Simulation summary

compound, space group, case, method, calculated band gap [eV], measured
Mg2TaPt4Si3, "P-4m2, #115", -, PBEsol, 0.00, -
Zr2PtNiSi2, "R3m, #160", -, B3LYP, 1.78, -
Ga2TeSe2, "P1, #1", +2.4% biaxial strain in the (001) plane, HSEsol, 1.86, -
CdGa4Sb4Se, "R3m, #160", +1.6% biaxial strain in the (0001) plane, N12-SX, 0.65, -
MgBe3Se4, P-43m, +1.5% biaxial strain in the (001) plane, TASK, 4.03, -
BaS, "Pm-3m, #221", at 1.5 GPa, HSE06, 2.42, "BaS (rock salt, Fm-3m) at ambient pressure: band gap 3.8 eV (indirect)"
CaH2Se2, "P-3m1, #164", on the lattice of CaH2S2, HISS, 3.91, -
NiIn5, I4/mcm, "+1.5% biaxial strain in the (001) plane, other dimensions held", LDA, 0.00, -
6H-SiC, P63mc, started as P63mc, GW (G0W0@r²SCAN), 3.08, "band gap 3.02 eV (6H, 0 K, indirect)"
tetrataenite (FeNi), -, at 8 GPa, r2SCAN, 0.00, -
Co2Ga2Ge, "P-3m1, #164", -2% biaxial strain in the (0001) plane, r2SCAN, 0.00, -
C4H12Sn, Pnma, -, HSE06+D3(BJ), 6.18, -
Al7As4Sb3, R3, +1.6% uniaxial strain along [0001], HSE06, 1.82, "Al7As4Sb3 (alloy, F-43m): band gap 1.64 eV (film, photocurrent spectrum)"
Mg3HfTi2Ag6, "Cmmm, #65", "+2% uniaxial strain along [100], other dimensions held", PBEsol+DMFT, 0.00, -
V2MoSe6, "P1, #1", P1 order, HSE06+D3(BJ), 0.00, -
TaNbVN3, "P3m1, #156", +0.5% biaxial strain in the (0001) plane, WC, 0.00, -
In2SSe2, "I41md, #109", at 2 GPa, MN12-SX, 2.03, -
Rb4TeSSe4, Cm, +2.4% biaxial strain in the (100) plane, DD-RSH-CAM, 2.34, -
YBrClI, P-1, -0.5% uniaxial strain along [010], rVV10, 2.41, -
Ti4CuAl, "P4/mmm, #123", -, LDA (VWN), 0.00, -
FeCuSe3, "R-3, #148", -, r2SCAN, 0.00, -
SrMnSn3, "Pm-3m, #221", on the lattice of SrMnGa3, LDA, 0.00, -
MgCdZnSe3, "P63mc, #186", at 3 GPa, HSE06, 2.27, -
Ni5Al, "Pmmn, #59", -, HSE06, 0.00, -